Simulation summary

[HSE06+D3(BJ)] 1T-SnSe2 (P-3m1), +3% uniaxial strain along [11-20]: calculated minimum direct band gap = 1.600 eV, E(ε) − E(0) = 6.841 meV atom⁻¹, σ (uniaxial, tension positive) = 2.844 GPa; vs expt.: unstrained SnSe2 (CdI2 type (C6), P-3m1): smallest direct gap 1.62 eV (direct transition, optical absorption)
[PBEsol] MgCrO₄ (magnesium chromate) (Cmcm): calculated E_gap = 2.37 eV
[HSE06] Y₂C₃N₆ (C2/m), -2.4% biaxial strain in the (001) plane: cell volume per atom = 12.2 Å³/atom
[r2SCAN+SOC] SrIrAl₄Si₂ (P4/mmm): density of states within about 0.2 eV of the Fermi energy = 0.210 states/eV per atom
[PBEsol] Cu2GaAlTe4 (I-42m): elastic stiffness constant C33 = 79.95 GPa, elastic stiffness constant C44 = 34.76 GPa, VRH Poisson's ratio = 0.304, polycrystalline longitudinal sound velocity = 4.012 km/s, shear sound speed (polycrystalline) = 2.128 km/s, Debye characteristic temperature from elastic data = 236.6 K
[r2SCAN] Ru (ruthenium) (Fm3̄m): polycrystalline longitudinal sound velocity = 6.921 km/s, shear sound speed (polycrystalline) = 3.955 km/s, Debye characteristic temperature from elastic data = 548.1 K; vs expt.: Ru (P63/mmc): longitudinal speed of sound 6.534 km/s (298 K), Debye temperature 600 K (0 K); Ru (hcp, P63/mmc): transverse speed of sound 3740 m/s
[PET-OMAD-S+D3(BJ) (machine-learned potential)] MgZn₂O₃ (P3m1), at 15 GPa: κl,avg (300 K) = 16.30 W m-1 K-1, κph(300 K) perpendicular to the c axis = 18.68 W m-1 K-1, c-axis lattice thermal conductivity at 300 K = 11.53 W m-1 K-1, average lattice thermal conductivity of the isotopically pure crystal at 300 K = 16.90 W m-1 K-1
[HSE06+D3(BJ)] TaPdTe₃S (P3m1): lowest optical-branch frequency at the BZ center (negative for an imaginary mode) = 36.19 cm-1
[PBEsol] NbIrSi (F4̄3m): cell volume per atom = 17.0 Å³/atom; vs expt.: NbIrSi (Pnma): volume 14.76 Å³/atom (diffraction)
[r2SCAN] GaO (Imm2), +0.5% uniaxial strain along [010]: a-axis length = 3.083 Å, lattice constant b = 8.191 Å, lattice constant c = 4.859 Å, mass density = 4.640 g/cm³, mean nearest-neighbor separation = 1.891 Å, shortest O–neighbor distance in the first coordination shell = 1.891 Å
[SCAN0] LiLaS₂ (P3̄m1): calculated minimum direct band gap = 4.220 eV
[HSE06+D3] rhombohedral molybdenum disulfide (remark: without LO-TO splitting): ω_max(Γ) = 495 cm-1; vs expt.: MoS2 (P63/mmc): highest zone-centre phonon 470 cm⁻¹ (300 K, infrared reflectivity)
[MS-PBEl] Ir₂InPb (P4/mmm): cell volume per atom = 17.7 Å³/atom
[r2SCAN] Rb₄SiCN₄ (C2/m): lowest optical-branch frequency at the BZ center (negative for an imaginary mode) = 48.75 cm-1, orientationally averaged electronic relative permittivity εr,∞ = 2.907, static refractive index n(0) averaged over directions = 1.705
[DD-PBE0] Be₂Zn₃Se₄Te (R3m), -3% biaxial strain in the (11-20) plane: calculated E_gap = 2.47 eV
[PBEsol] AgGa2AsS2 (I-4m2): highest Γ-point phonon frequency of the simulation cell = 337.9 cm-1
[PBEsol] TiNiP (P-6m2): calculated E_gap = 0.00 eV
[HSE12s] In₃AlP₂Sb₂ (Pmm2): calculated minimum direct band gap = 0.761 eV
[PET-MAD-S 1.6 (machine-learned potential)] Hg₂Mg₂Se₃Te (P4̄m2), +0.8% biaxial strain in the (100) plane: E(ε) − E(0) = 0.842 meV atom⁻¹, direction-averaged in-plane stress σip (positive for tension) = 0.568 GPa
[PET-OMat-S (machine-learned potential)] Cu2CrScO4 (P2/m), on the lattice of Cu2CrGaO4: highest Γ-point phonon frequency of the simulation cell = 762.0 cm-1
[PBEsol] InAl₄N₂As₃ (I4̄m2), on the lattice of GaAl4N2As3: density of states within about 0.2 eV of the Fermi energy = 0.127 states/eV per atom
[PBEsol] AuAg₂Sn (P4/mmm): Debye characteristic temperature from elastic data = 177.4 K
[HSE06] Zn4SeS2Te (I-4), -1% biaxial strain in the (100) plane: calculated E_gap = 2.56 eV
[HSE06] CdAlGeN₃ (P2₁): calculated E_gap = 2.92 eV